WTiMo2Te8 (#8), under biaxial strain of +1.5% in the (100) plane | rev-vdW-DF2 | calculated band gap: 0.00 eV
rhombohedral Zn$_{3}$HgSeTe$_{3}$ (R3m) | PBEsol0 | calculated band gap: 1.32 eV
tetragonal ZrO$_{2}$, applied [001]–[100] shear of +3% | HSE06@PBE | calculated minimum direct energy gap: 6.160 eV; vs observed: ZrO2 (tetragonal, P42/nmc): smallest direct gap = 5.87 eV (film, nanostructure, 5 nm layers in Al2O3 nanolaminate, Al2O3 absorption subtracted, optical transmission and reflection)
rhombohedral Ni$_{2}$P$_{2}$S$_{3}$Se$_{3}$ (R3) | r2SCAN+rVV10 | volume: 19.9 A^3/atom
BN (Fmm2) | rVV10 | effective mass of electrons: 0.48 m_e
NbVN2 (P-6m2) | PBEsol | volume: 9.6 A^3/atom
monoclinic TaNbGe$_{2}$Si$_{2}$ (Cm) | PBEsol | ΔE$_{f}$: -0.42 eV/atom
monoclinic ordered Ge$_{0.125}$Si$_{0.875}$ (Pm), in the unit cell of SnSi$_{7}$ | PBE | avg. NN distance r$_{NN}$: 2.419 angstrom | Ge-site bond length averaged over the 4 nearest neighbours: 2.459 angstrom
HfZr3O8 (Amm2), +1% biaxial strain in the (010) plane | PBE | effective mass of electrons: 0.83 m_e
TiIrNi2Si8 (Cmmm) | PET-OMat-S (machine-learned potential) | bulk modulus K: 139 GPa
tetragonal HfO$_{2}$, +1% (001) biaxial strain | PBE | volume: 11.5 A^3/atom; vs observed: unstrained HfO2 (P21/c): volume = 11.53 Å³/atom (diffraction)
orthorhombic YTaO$_{4}$ (Cmmm), pressure: 7.5 GPa | WC | calculated minimum direct energy gap: 2.725 eV; vs observed: YTaO4 (C2/c) at ambient pressure: optical gap = 5.0 eV (single crystal, absorption edge from Tauc plots of polarized transmittance)
rhombohedral Zn$_{2}$HfSnO$_{6}$ (R3) | PBEsol | effective mass of electrons: 0.29 m_e
body-centered cubic Na | TPSS (remark: doubtful: the cell isn't fully relaxed) | volume: 38.1 A^3/atom; vs observed: volume = 39.49 Å³/atom (293 K, diffraction)
3C-SiC, +3% (111) biaxial strain | PBE0@PBE | calculated minimum direct energy gap: 6.075 eV; vs observed: unstrained SiC (3C, F-43m): smallest direct gap = 6.0 eV (298 K)
defect chalcopyrite CdGa2Se4 (I-4), -1% biaxial strain in the (110) plane | GLLB-SC | hole effective mass m$_{h}$* harmonically averaged over directions: 0.389 m_e